Task: estimate the DFT-PBEsol result for Zn2MgCdS4 (space group P3m1).
Answer: ΔHf -0.89 eV/atom

Task: estimate the MS2 result for a 2D sheet of BiSbSe3 (remark: doubtful: it includes the strain energy of another functional's geometry).
Answer: ΔHf -0.28 eV/atom

Q: What does HSE03 give for BaSrTi2O6 (space group Pmma) (2 + 2 superlattice)?
A: The calculated bandgap is 2.98 eV.
Experiment gives Ba0.5Sr0.5TiO3 (alloy, Pm-3m) an optical gap of 3.05 eV (film, spin-coated at 5500 rpm on Si, annealed at 850 C, Tauc plot from reflectance).

Task: estimate the DFT-PBE result for a sheet of FeBr2 (two layers, turned 180°, Br over Br).
Answer: WF 5.10 eV

Task: estimate the DFT-PBE result for zirconium monocarbide (space group P63mc).
Answer: volume per atom 15.3 Å³/atom
As measured, ZrC (Fm-3m) has a volume of 12.98 Å³/atom (298 K, diffraction).

Task: estimate the DFT-PBEsol result for Pt2NiCoFe4 (space group Pmmm) (SL with (m, n) = (2, 2)) (remark: doubtful).
Answer: ΔHf -0.09 eV/atom

Task: estimate the DFT-PBEsol result for Nb3Ta3C2N4 (space group Pmm2) (SL with (m, n) = (2, 2)).
Answer: ΔHf -1.02 eV/atom

Q: What does PBE+D3(BJ) give for ZnCdSSe (space group R3m)?
A: The ΔHf is -0.67 eV/atom.